When β-cristobalite silica [I4̄2d] is calculated with DFT (LDA), the hole mass (harmonic mean over directions) is 3.154 m_e. When zinc-blende indium phosphide (-1.5% biaxial strain in the (001) plane) is calculated with Vashishta (force field), the energy relative to the unstrained cell is 3.472 meV/atom and the mean in-plane stress, positive in tension is -1.485 GPa. We ran DFT-PBEsol on ZrWN [P3m1] and found that its formation energy is -0.76 eV/atom. We ran DFT-r2SCAN on ZrHf3C4 [Pmmm] and found that its formation energy is -1.15 eV/atom. We ran DFT-r2SCAN on CsCl-type CaTl [Pm3̄m] and found that its volume is 28.7 Å³/atom. Experiment gives CaTl (Pm-3m) a volume of 28.47 Å³/atom (diffraction). When Ir₃Si [Pm3̄m] (on the lattice of Ni3Si) is calculated with revPBE (remark: doubtful), the mean Fermi velocity is 4.078 10⁵ m/s. We ran DFT (LDA) on B1 tantalum carbide (-0.8% biaxial strain in the (001) plane) and found that its lowest optical phonon at the zone centre (negative if imaginary) is 552.0 cm⁻¹. When ScAl2N3 [I-4m2] is calculated with DFT-PBEsol (remark: without LO-TO splitting), the highest zone-center phonon is 745 cm-1. When cubic cadmium telluride is calculated with DFT-PBEsol, the elastic constant C44 is 19.70 GPa, the Poisson's ratio (Hill average) is 0.348, the longitudinal speed of sound in a polycrystal is 3.231 km/s, the transverse speed of sound in a polycrystal is 1.558 km/s and the elastic Debye temperature is 160.4 K. As measured, it has a C44 of 20.2 GPa (at room temperature, on a single crystal), a Poisson's ratio of 0.41 (zincblende), a longitudinal speed of sound of 3.4 km/s (zincblende, 300 K), a transverse speed of sound of 1.7 km/s (zincblende, 300 K) and a Debye temperature of 162 K. We ran DFT-PBE on ScAlN₂ [P4̄m2] (remark: without LO-TO splitting) and found that its highest zone-center phonon is 643 cm-1. When zinc tin antimonide [I4̄2d] is calculated with HSE06+D3(BJ), the computed smallest direct gap is 0.577 eV. In the lab, it shows a band gap of 0.4 eV (chalcopyrite, 298 K). When Ir2RhPt [I4/mmm] is calculated with DFT-PBEsol, the resistivity at 300 K is 7.2 μΩ cm. We ran DFT-PBEsol on ScInN₂ [P3m1] and found that its elastic constant C33 is 158.7 GPa, its elastic constant C44 is 48.71 GPa, its Poisson's ratio (Hill average) is 0.348, its longitudinal speed of sound in a polycrystal is 6.187 km/s, its transverse speed of sound in a polycrystal is 2.988 km/s and its elastic Debye temperature is 407.7 K. When NaInSe₂ [R3̄m] (-1.2% biaxial strain in the (0001) plane) is calculated with r2SCAN+D3(BJ), the computed band gap is 1.47 eV. When alpha-boron is calculated with r2SCAN+rVV10 (remark: doubtful), the electron effective mass is 0.58 m_e. As measured, B (β-rhombohedral, R-3m) has an electron mass of 4.5 m_e. When NaNCO [R3m] (-1% biaxial strain in the (0001) plane) is calculated with DFT-PBEsol, the hole mass (harmonic mean over directions) is 2.406 m_e, the elastic constant C11 is 37.18 GPa, the elastic constant C12 is 14.52 GPa, the elastic constant C13 is 21.82 GPa and the elastic constant C33 is 96.57 GPa.